Computed values

Calculations on a sheet of BaRh2F12 [P-1] (1 layer) with r2SCAN+D3(BJ) yield an IP of 8.9 eV.

With HSE12, we obtain for a (11$\bar{2}$0) slab of KLiTlSb [R3m, No. 160] (4.7 Å film) an IP of 4.0 eV.

With r2SCAN, we obtain for a (110) slab of Al$_{2}$NP [Pmc2$_{1}$, No. 26] (6.0 Å film) an IP of 5.7 eV.

With vdW-DF, we obtain for a two-dimensional structure of SnPS$_{3}$ an IP of 5.8 eV.

With HLE17, we obtain for a two-dimensional structure of Tl$_{5}$InS$_{4}$ [C2/m, No. 12] (1 layer) an IP of 5.3 eV.

With MGGAC, we obtain for the (110) surface of BaTiS4 [C2/c] (12.7 Å film) an IP of 5.3 eV.

With MS0, we obtain for the (10-10) surface of Na6OTe2 [P-3m1] (17.6 Å film) an IP of 4.6 eV.

Calculations on a (010) slab of SrAuSbTe$_{3}$ [P2$_{1}$/m, No. 11] (6.6 Å film) with mTASK yield an IP of 4.4 eV.

Calculations on a (11$\bar{2}$0) slab of RbAgF$_{2}$ [R$\bar{3}$m, No. 166] (12.3 Å film) with MVS yield an IP of 5.1 eV.

Calculations on a (11$\bar{2}$0) slab of LiLuTe$_{2}$ [R$\bar{3}$m, No. 166] (14.7 Å film) with PBEsol yield an IP of 4.7 eV.

Calculations on a (010) slab of BaCF [C2/m, No. 12] (6.5 Å film) with PBEsol yield an IP of 3.9 eV.

With r2SCAN, we obtain for a (110) slab of aluminium monoxycarbide [I$\bar{4}$2d, No. 122] (9.4 Å film) an IP of 5.1 eV.

With HSE06, we obtain for neutral Sb$_\text{Te}$ (6-fold site) in a sheet of Bi$_{2}$Sb$_{2}$Se$_{3}$Te$_{3}$ (20-atom cell) an IP of 5.4 eV.

Calculations on a (11$\bar{2}$0) slab of In$_{2}$Al$_{3}$P$_{3}$Sb$_{2}$ [R3m, No. 160] (8.3 Å film) with LDA yield an IP of 5.2 eV.

As measured, SrSnO3 (Pnma) has an ionisation energy of 7.923 eV (film, 11 nm, in situ UPS). With HSE06, we obtain for a (001) slab of orthorhombic strontium tin oxide [Pnma, No. 62] (5.7 Å film) an IP of 6.0 eV.

With r2SCAN, we obtain for a (100) slab of Ra$_{2}$MgF$_{6}$ [I4/mmm, No. 139] (8.2 Å film) an IP of 7.4 eV.